Calculated properties

1. zinc-blende InSb in F-43m, at 2 GPa: PET-OMAD-S (machine-learned potential) bulk modulus 47 GPa [expt.: InSb (zincblende, F-43m) at ambient pressure: bulk modulus 48.3 GPa]
2. wurtzite BN, (11-20) in-plane biaxial strain of +1.6%: DFT (PBEsol) bulk modulus 345 GPa [expt.: unstrained BN (wurtzite, P63mc): bulk modulus 400 GPa (300 K)]
3. orthorhombic PtSi in Pnma: PET-OMAD-S (machine-learned potential) bulk modulus 188 GPa
4. ScInAl2N4 in P4mm: DFT (PBEsol) bulk modulus 208 GPa
5. B2NP in P-4m2, ε_[001] = +3%, uniaxial: DFT (PBEsol) bulk modulus 215 GPa
6. GaAl2PAs2 in Cm: PET-OMAD-S (machine-learned potential) bulk modulus 71 GPa
7. B1 CaS: MACE-MPA-0+D3(BJ) (machine-learned potential) bulk modulus 60 GPa [expt.: bulk modulus 56.7 GPa (oldhamite, isothermal, high-pressure XRD)]
8. ZnSiN2 in R-3m, (11-20) in-plane biaxial strain of +2%: DFT (PBEsol) bulk modulus 217 GPa
9. BaH2 in Fm-3m: PET-OMAD-S (machine-learned potential) bulk modulus 31 GPa
10. scheelite-type BaMoO4 in I41/a, under an applied pressure of 12 GPa: PET-OMAD-S (machine-learned potential) bulk modulus 112 GPa [expt.: BaMoO4 (scheelite, I41/a): bulk modulus 56 GPa (high-pressure synchrotron powder X-ray diffraction)]
11. hexagonal TaB2, under an applied pressure of 9 GPa: DFT (PBEsol) bulk modulus 356 GPa [expt.: TaB2 (AlB2-type hexagonal, P6/mmm): bulk modulus 336.3 GPa (powder, equation of state from high-pressure X-ray diffraction)]
12. Li4I3Cl in Pm-3m: DFT (PBEsol) bulk modulus 24 GPa
13. wurtzite BeO: DFT (PBEsol) bulk modulus 217 GPa [expt.: bulk modulus 220.1 GPa (adiabatic)]
14. Na8S3O in Pm-3m: DFT (PBE) bulk modulus 30 GPa
15. B2 ScIr: PET-OMAD-S (machine-learned potential) bulk modulus 164 GPa
16. ZrTiC2 in P4/nmm, m/n superlattice, m = 2, n = 2: PET-OMat-S (machine-learned potential) bulk modulus 221 GPa
17. CaCd2Sb2 in P-3m1: PET-OMAD-S (machine-learned potential) bulk modulus 44 GPa
18. TaAgCuAl in P4mm: DFT (PBEsol) bulk modulus 156 GPa
19. atokite (Pd3Sn): DFT-LDA bulk modulus 196 GPa
20. HgTe in F-43m: PET-OMAD-S (machine-learned potential) bulk modulus 37 GPa [expt.: bulk modulus 42.3 GPa]
21. YScGaN3 in P3m1, (0001) in-plane biaxial strain of -2.25%: DFT (PBEsol) bulk modulus 226 GPa
22. zinc-blende AlAs in F-43m, -1.5% biaxial strain in the (001) plane: DFT (PBEsol) bulk modulus 77 GPa [expt.: unstrained AlAs (zincblende, F-43m): bulk modulus 77 GPa]
23. Pb2SSe in P3m1: DFT (PBEsol) bulk modulus 39 GPa
24. rock-salt BaS: DFT (PBEsol) bulk modulus 47 GPa [expt.: bulk modulus 39.42 GPa (powder)]
25. Ta2WCN2 in P-6m2: DFT (PBEsol) bulk modulus 355 GPa
26. NbMo2 in I4/mmm: PET-OMAD-S (machine-learned potential) bulk modulus 224 GPa
27. KAsS2 in R-3m: DFT (PBE) bulk modulus 45 GPa
28. hexagonal diamond (C): DFT (PBEsol) bulk modulus 451 GPa [expt.: C (diamond, Fd-3m): bulk modulus 443 GPa]
29. SrMg2N2 in P-3m1, -0.8% biaxial strain in the (0001) plane: DFT (PBEsol) bulk modulus 104 GPa
30. Mo2TaWN2 in P4mm: DFT (PBEsol) bulk modulus 338 GPa
31. NbRu2Al in Fm-3m, at 12 GPa: PET-OMAD-S (machine-learned potential) bulk modulus 283 GPa
32. Na4H3Cl in Pm-3m: PET-OMAD-S (machine-learned potential) bulk modulus 24 GPa